Simulation summary

Ag2CuGeS4 [I-4]
functional: r2SCAN
Ge 4p electron count per atom (filled states): 2.2
S 3p electron count per atom (filled states): 4.7
centroid of the occupied S 3p PDOS (E$_F$ = 0): -3.34 eV

lithium iron(III) phosphate (Li$_3$Fe$_2$(PO$_4$)$_3$) [P2$_1$/c, #14]
functional: r2SCAN+U
volume per atom: 11.3 Å3/atom
measured: Li3Fe2(PO4)3 (R-3): volume = 11.21 Å³/atom (diffraction)

ScFeO$_2$Cl$_2$ [Pmm2, #25]
functional: r2SCAN+U+rVV10
net magnetization: 0.00 μB per atom

TbNiGa2 [No. 63]
functional: r2SCAN
bare plasma frequency ω$_{pl}$: 4.00 eV
square root of the mean-square Fermi velocity: 5.42 ×10⁵ m/s
product of electrical resistivity ρ and carrier mean free path λ: 17.6 ×10⁻¹⁶ Ω m²
lowest free-carrier plasma energy: 3.15 eV
maximum Drude plasma frequency: 4.88 eV
resistivity scaling figure of merit ρλ for the best axis: 11.7 ×10⁻¹⁶ Ω m²

C$_4$H$_8$K$_2$N$_4$NiO$_{10}$ [P2$_1$/c, #14]
functional: r2SCAN+U+rVV10
mean Bader charge on potassium atoms: 0.88 e
mean Bader charge on nickel atoms: 1.00 e
mean Bader charge on carbon atoms: 1.50 e
mean Bader charge on oxygen atoms: -1.09 e
mean Bader charge on nitrogen atoms: -0.74 e
mean Bader charge on hydrogen atoms: 0.64 e

C$_6$H$_{10}$Cl$_6$N$_4$Sn [P2$_1$/c, #14]
functional: r2SCAN+rVV10
principal component of the electric field gradient at the tin site: 2.80 ×10²¹ V/m²
(V$_{xx}$ − V$_{yy}$)/V$_{zz}$ at the Sn site: 0.28

Ru$_5$La$_2$Si$_4$ [Fmmm, #69]
functional: r2SCAN
lanthanum 5d density of states at the Fermi energy per eV per lanthanum atom: 0.24
lanthanum 4f density of states at the Fermi energy per eV per lanthanum atom: 0.028
ruthenium 4d density of states at the Fermi energy per eV per ruthenium atom: 0.16
silicon 3p density of states at the Fermi energy per eV per silicon atom: 0.095

La2Al3Ge [R-3m]
functional: r2SCAN
density of states at the Fermi level: 0.47 per eV per atom

C17H15BrN2O3 [P-1]
functional: r2SCAN+rVV10
volume per atom: 10.2 Å3/atom

Ti$_5$Si$_2$Te$_2$ [Cmce, #64]
functional: r2SCAN
absorption cross section per unit volume of a small sphere in water from 400 to 700 nm: 17 μm²/μm³
absorption cross section per unit volume of a small sphere in water from 700 to 1350 nm: 6.1 μm²/μm³

Fe$_3$Tm$_2$Si$_5$ [P4/mnc, #128]
functional: r2SCAN
remark: 4f moments left out
logarithmic volume derivative of the magnetic moment: 7.47
hydrostatic bulk modulus: 146 GPa

SnSbO$_4$ [I4$_1$md, #109]
functional: r2SCAN
E$_{form}$: -1.53 eV per atom

Sn$_2$Ag$_2$Ca$_2$Sr [R$\bar{3}$m, #166]
functional: r2SCAN
E$_{form}$: -0.57 eV per atom

GeO2N [P2/m]
functional: r2SCAN+rVV10
46 component of the elastic stiffness tensor in Voigt notation: 0.2 GPa

CaBa$_2$Po$_3$ [P$\bar{3}$m1, #164]
functional: r2SCAN+rVV10
Ba 5p electron count per atom (filled states): 6.0
centre of gravity of the occupied Ba 5p states with respect to the top of the valence band: -13.06 eV
Po 6p electron count per atom (filled states): 5.4
centre of gravity of the occupied Po 6p states with respect to the top of the valence band: -1.30 eV

Al$_4$CoLaSi$_2$ [P4/mmm, #123]
functional: r2SCAN
average QTAIM atomic volume of La: 21.3 Å³
average QTAIM atomic volume of Co: 31.5 Å³
average QTAIM atomic volume of Al: 8.4 Å³
average QTAIM atomic volume of Si: 26.2 Å³